Calculated properties

Formula, Symmetry, System, Functional, Result, measured
cubic ordered Zr0.75Ti0.25N, Pm-3m, -, DFT-PBEsol, density of states within about 0.2 eV of the Fermi energy 0.384 states/eV per atom, -
AgMo3, P4/mmm, -, DFT-PBE, density of states within about 0.2 eV of the Fermi energy 0.988 states/eV per atom; average Fermi velocity 3.247 10⁵ m/s; Voigt–Reuss–Hill shear modulus 59.51 GPa; Young's modulus E in the Hill approximation 160.7 GPa; elastic stiffness constant C11 223.4 GPa; elastic stiffness constant C12 155.4 GPa, -
cubic AlPd2Hf, Fm-3m, lattice parameters set to HfCu2Al values, DFT (LDA), density of states within about 0.2 eV of the Fermi energy 0.553 states/eV per atom; average Fermi velocity 4.588 10⁵ m/s, -
trigonal AlPtTi2, P3m1, -, DFT-PBE, density of states within about 0.2 eV of the Fermi energy 0.780 states/eV per atom; average Fermi velocity 2.451 10⁵ m/s, -
α′-InAg3, -, -1.5% biaxial strain parallel to (001), DFT-PBEsol, density of states within about 0.2 eV of the Fermi energy 0.290 states/eV per atom; average Fermi velocity 11.92 10⁵ m/s; Drude plasma energy ħω_p averaged over directions 8.466 eV; in-plane Drude plasma frequency 8.510 eV; Drude ħω_p (c-axis component) 8.378 eV; directionally averaged resistivity–mean free path product 9.012 10⁻¹⁶ Ω m², -
cubic AgCd, Pm-3m, -, DFT-r2SCAN, density of states within about 0.2 eV of the Fermi energy 0.244 states/eV per atom; Drude plasma energy ħω_p averaged over directions 9.322 eV; directionally averaged resistivity–mean free path product 9.028 10⁻¹⁶ Ω m², -
hcp Os, -, +1.6% biaxial strain parallel to (0001), optB86b-vdW, density of states within about 0.2 eV of the Fermi energy 0.628 states/eV per atom; average Fermi velocity 7.604 10⁵ m/s; Drude plasma energy ħω_p averaged over directions 8.193 eV; in-plane Drude plasma frequency 7.620 eV; Drude ħω_p (c-axis component) 9.232 eV; directionally averaged resistivity–mean free path product 5.684 10⁻¹⁶ Ω m², -
ZnCu2Ge, Fm-3m, -, DFT-r2SCAN, density of states within about 0.2 eV of the Fermi energy 0.304 states/eV per atom; average Fermi velocity 8.867 10⁵ m/s, -
tetragonal TaHfC2, P4/mmm, -, DFT-r2SCAN, density of states within about 0.2 eV of the Fermi energy 0.253 states/eV per atom; average Fermi velocity 8.451 10⁵ m/s; Voigt–Reuss–Hill shear modulus 220.6 GPa; Young's modulus E in the Hill approximation 528.2 GPa; elastic stiffness constant C11 570.2 GPa; elastic stiffness constant C12 173.6 GPa, "TaHfC2 (alloy, Fm-3m): Young's modulus 549 GPa (95.7% dense)"
3R-CaGe2, R-3m, -, DFT-r2SCAN, density of states within about 0.2 eV of the Fermi energy 0.133 states/eV per atom; Drude plasma energy ħω_p averaged over directions 1.859 eV; Drude ħω_p (c-axis component) 2.276 eV; directionally averaged resistivity–mean free path product 72.67 10⁻¹⁶ Ω m²; ρ0λ within the basal plane 84.28 10⁻¹⁶ Ω m²; ρλ figure of merit for c-axis transport 56.97 10⁻¹⁶ Ω m², -
fluorite-type Al2Pt, -, P = 3 GPa, DFT-r2SCAN, density of states within about 0.2 eV of the Fermi energy 0.371 states/eV per atom; average Fermi velocity 10.43 10⁵ m/s; Drude plasma energy ħω_p averaged over directions 8.225 eV; directionally averaged resistivity–mean free path product 8.113 10⁻¹⁶ Ω m², -
B2 AlCo, Pm-3m, +2.25% biaxial (111) strain at constant perpendicular cell length, DFT-r2SCAN, density of states within about 0.2 eV of the Fermi energy 0.392 states/eV per atom; average Fermi velocity 3.037 10⁵ m/s; Drude plasma energy ħω_p averaged over directions 3.658 eV; in-plane Drude plasma frequency 3.662 eV; Drude ħω_p (c-axis component) 3.649 eV; directionally averaged resistivity–mean free path product 20.32 10⁻¹⁶ Ω m², -